First-principles data

formula & symmetry & system & method & result & experimental value \\
\hline
Mo2IrSi3 & P4/mmm & +2% biaxial strain in the (110) plane & PET-OMat-S (machine-learned potential) & energy relative to the unstrained cell 8.952 meV/atom; mean in-plane stress, positive in tension 4.837 GPa & - \\
M-YTaO₄ & - & uniaxial strain ε = +2% along [100] & r²SCAN & volume 12 Å³/atom & unstrained YTaO4 (P2/c): volume 12.22 Å³/atom (diffraction) \\